When Ti4AlN3 MAX phase (-3% [0001] uniaxial strain) is calculated with DFT (PBEsol), the unit-cell edge length a is 2.984 angstrom, the cell parameter along the c axis is 22.57 angstrom, the crystal density is 4.970 g/cm^3, the mean nearest-neighbour distance is 2.152 angstrom, the d_min(Al–first shell) is 2.751 angstrom and the longest Al–neighbour distance in the first coordination sphere is 2.984 angstrom. In the lab, unstrained Ti4AlN3 (413 MAX phase, P63/mmc) shows a density of 4.7 g/cm³. In the lab, unstrained Ti4AlN3 (P63/mmc) shows a = 2.988 Å (powder, X-ray diffraction).